RhWTa2 (Fm-3m, No. 225) / GGA-PBEsol / average volume per atom 16.1 Å3/atom
HfSnS4 (P3m1) / r2SCAN+rVV10 / average volume per atom 22.8 Å3/atom
ReSeTe (Pm, No. 6) / rVV10 / average volume per atom 24.1 Å3/atom
B20 ReSi / MS1 / average volume per atom 13.4 Å3/atom [expt.: volume = 13.61 Å³/atom (diffraction)]
Ti3N4 (R-3m, No. 166) / HSE / average volume per atom 9.8 Å3/atom
NiYO3 (R-3c, No. 167) / GGA-PBEsol / average volume per atom 10.2 Å3/atom
MoTa (Amm2, No. 38) / GGA-PBEsol / average volume per atom 16.3 Å3/atom
AuAgPd2Sc2 (Amm2, No. 38) / HSE / average volume per atom 17.7 Å3/atom
ZnBaGe (Cmcm, No. 63) / r²SCAN / average volume per atom 27.6 Å3/atom [expt.: ZnBaGe (P63/mmc): volume = 27.68 Å³/atom (diffraction)]
low cristobalite (SiO2), -1% isotropic strain within the (110) plane / HSE / average volume per atom 14.8 Å3/atom [expt.: unstrained SiO2 (P41212): volume = 14.36 Å³/atom (301 K, diffraction)]
SnCaSrO4 (Pmc21, No. 26) / PBEsol+D3(BJ) / average volume per atom 13.5 Å3/atom
AlZn3Mg2 (R-3m, No. 166) / r²SCAN / average volume per atom 16.6 Å3/atom